Calculated properties

1. PrVO₃ in #221: r²SCAN density of states N(E) averaged over approximately EF ± 0.4 eV 0.885 states/eV per atom, spin polarization around the Fermi energy 99.60 %, highest spin moment of any atom 2.094 Bohr magnetons [lab value: PrVO3 (P21/c): ordered moment = 1.62 μB (single crystal, for Pr, 10 K, single-crystal neutron diffraction)]
2. Sb4Te3 in R-3m, (11-20) surface, 4.3 Å film: r²SCAN surface energy γ 0.29 J/m²
3. Mg2Cd2Se3Te in C2, Sb substituting for Se (site 2 of 2), 1 in 12: BEEF-vdW (remark: doubtful) total magnetic moment per cell 0.334 Bohr magnetons, highest spin moment of any atom 0.078 Bohr magnetons
4. V₂WMoS₈ in #156: r²SCAN density of states N(E) averaged over approximately EF ± 0.4 eV 0.154 states/eV per atom, spin polarization around the Fermi energy -52.34 %, highest spin moment of any atom 0.945 Bohr magnetons
5. Ti2VCN2 in I4/mmm: TM (remark: doubtful: it includes the strain energy of another functional's geometry) formation energy from the elements -1.39 eV per atom
6. Ag₂CdSiS₃Se in #8, (010) facet, 11.7 Å film: r²SCAN computed smallest valence-to-conduction band gap at the same k-point 1.741 eV
7. InMnF₃ in #2, Bi replacing Mn, 1 in 6: HSE (remark: not the ground state) computed widest gap in the density of states around EF 0.539 eV, highest spin moment of any atom 4.422 Bohr magnetons
8. Au₈Ag₃, slab model of the (100) surface, about 13 Å thick ({510} on the underlying cubic axes): WC WF 4.72 eV
9. SiS2 in P21/c, Bi substituting for Si, 1 in 12: DFT-LDA (remark: doubtful: it includes the strain energy of another functional's geometry) substitutional energy 3.09 eV
10. W₇Mo₅ in #65: BEEF-vdW density of states N(E) averaged over approximately EF ± 0.4 eV 0.567 states/eV per atom
11. Hf₂Au₃, slab model of the (110) surface, about 7 Å thick: HSE density of states N(E) averaged over approximately EF ± 0.2 eV 0.553 states/eV per atom
12. KCaAs in P4/nmm, (100) surface, 10.1 Å film: HSE surface energy γ 0.48 J/m²
13. Cd₂OSe in #62, (100) facet, 12.0 Å film: HSE03 CBM depth below vacuum 4.49 eV
14. YFBr₂, free-standing 2D crystal: HSE computed widest gap in the density of states around EF 5.030 eV, computed energy gap between occupied and unoccupied states 5.030 eV
15. Sc₂O in #164: r²SCAN density of states N(E) averaged over approximately EF ± 0.2 eV 0.903 states/eV per atom, average vF 2.668 10⁵ m/s
16. Ba₂Pt₃CuGe₄ in #21, Al replacing Pt (4-fold site), 1 in 9: r²SCAN length of lattice vector a 6.370 Å, b 6.343 Å, lattice constant c 10.29 Å, mean distance between the dopant and its 4 nearest neighbours 2.622 Å, ΔV_atom/V_atom 0.548 %
17. BaAuZnIn in #160, neutral antisite Zn on the Au sublattice, 32-atom cell: GGA-PBEsol density of states N(E) averaged over approximately EF ± 0.4 eV 0.648 states/eV per atom
18. PdNi2Al3 in P4/mmm, (101) surface, 5.5 Å film: MACE-MPA-0 (machine-learned potential) surface energy γ 1.86 J/m²
19. AlZrTaO₆ in #102, (100) facet, 7.0 Å film: r²SCAN E_vac − E_VBM 7.84 eV
20. Pt5Cu7 in C2/m, (010) surface, 8.1 Å film: PET-OMat-S (machine-learned potential) surface energy γ 1.66 J/m²
21. Si₂CGe in #25, neutral Ge-site vacancy (site 2 of 3), 48-atom cell: HSE density of states N(E) averaged over approximately EF ± 0.4 eV 0.085 states/eV per atom
22. Sc₆Ge₂N in #225: PET-MAD-S 1.6 (machine-learned potential) formation energy from the elements -0.89 eV per atom
23. Al₅Si in #189, (10-10) facet, 8.4 Å film: MACE-MPA-0 (machine-learned potential) surface energy γ 0.84 J/m²
24. RhPt₂Bi₄ in #12, (001) facet, 6.1 Å film: GGA-PBEsol (remark: doubtful) density of states N(E) averaged over approximately EF ± 0.2 eV 0.684 states/eV per atom
25. InGa7Al2As2Sb8 in Pm: PET-OMat-S+D3(BJ) (machine-learned potential) formation energy from the elements -0.09 eV per atom
26. Pd₃NiCu₂ in #123: PET-OMat-S (machine-learned potential) elastic constant C44 99.37 GPa, Poisson's ratio from the Hill-averaged bulk and shear moduli 0.393
27. FeAsO₄ in #31: GGA-PBEsol (remark: not the ground state; without LO-TO splitting) top zone-centre optical mode 810 cm-1
28. Mg₂CrRh₅B₂ in #127, C replacing B, 1 in 8: GGA-PBEsol (remark: not the ground state) density of states N(E) averaged over approximately EF ± 0.4 eV 0.513 states/eV per atom, spin polarization around the Fermi energy 49.66 %, total magnetic moment per cell 7.481 Bohr magnetons, highest spin moment of any atom 1.953 Bohr magnetons
29. CrNi₃S₄ in #215, P replacing S, 1 in 16: PBEsol+DMFT maximum dynamically screened moment of a d shell in the paramagnetic state 0.187 Bohr magnetons, highest instantaneous on-site magnetic moment of the d electrons 1.914 Bohr magnetons
30. triclinic NbS₃, Zr replacing Nb (site 2 of 2), 25% Zr: rVV10 density of states N(E) averaged over approximately EF ± 0.4 eV 0.223 states/eV per atom
31. double perovskite La₂FeCoO₆ in #148, (11-20) facet, 8.2 Å film: r2SCAN+rVV10 highest spin moment of any atom 3.835 Bohr magnetons
32. Y₂NiAs₂ in #194: PET-OMat-S (machine-learned potential) modulus of rigidity (Hill average) 49.80 GPa, Hill-averaged Young's modulus 126.7 GPa, elastic constant C11 166.5 GPa, elastic constant C12 70.46 GPa, elastic constant C13 61.43 GPa, elastic constant C33 123.6 GPa